Lattice constant a: calculated and measured

YbMg2Bi2 (P-3m1)
- experiment: 4.732 Å (CaAl2Si2 type, trigonal, 300 K, neutron powder diffraction)
- experiment: 4.726 Å (trigonal CaAl2Si2-type, 300 K, powder XRD)
- calculated, PBE: 4.768 Å

Mo5As4 (I4/m)
- experiment: 9.595 Å (powder, X-ray diffraction)
- calculated, PBEsol: 9.572 Å
- calculated, PBE: 9.679 Å
- calculated, r2SCAN: 9.628 Å

HfIr3B4 (P63/m)
- experiment: 7.548 Å (diffraction)
- calculated, r2SCAN: 7.581 Å

NaScO2 (R-3m)
- experiment: 3.166 Å (diffraction)
- calculated, HSE06: 3.214 Å